Computed values

- B3 BeTe, -0.8% biaxial strain in the (111) plane: mBJ electron effective mass m* 0.39 m_0
- PbSnO₃ (space group R3̄): MACE-MPA-0 (machine-learned potential) (remark: doubtful: it relaxed to a cell whose proportions differ from the given one's by over 8%) average volume per atom 19.4 A^3/atom [lab value: PbSnO3 (Fd-3m): volume = 15.39 Å³/atom (diffraction)]
- SrCu₃InS₄ (space group Ama2): DFT-r2SCAN strong-absorption onset (α = 10 μm⁻¹) 2.264 eV, reflectance (589 nm) 26.89 %, refractive index at a wavelength of 589 nm 3.114, imaginary refractive index (589 nm) 0.335, refractive index at a wavelength of 193 nm 2.039, imaginary refractive index (193 nm) 1.635
- Sn2BiNbO6 (space group R3), +4.5% uniaxial strain along [11-20], other dimensions held: DFT (LDA) calculated direct band gap 2.432 eV
- Ta2WVS8 (space group Imm2), at 1.5 GPa: PBEsol+DMFT largest screened d-shell local moment in the paramagnetic phase 0.309 Bohr magnetons, largest unscreened (instantaneous) d-shell local moment 1.809 Bohr magnetons, mass enhancement factor 1.088
- Rb2CaMgSb2 (space group Ima2): PET-MAD-S 1.6 (machine-learned potential) average volume per atom 37.3 A^3/atom
- CdAl₄Se₇ (space group C2/c): DFT-PBEsol average volume per atom 26.0 A^3/atom
- CrOs₃ (space group Pmmn): LDA (VWN) N(E) within ~0.2 eV of E_F 0.801 states/eV per atom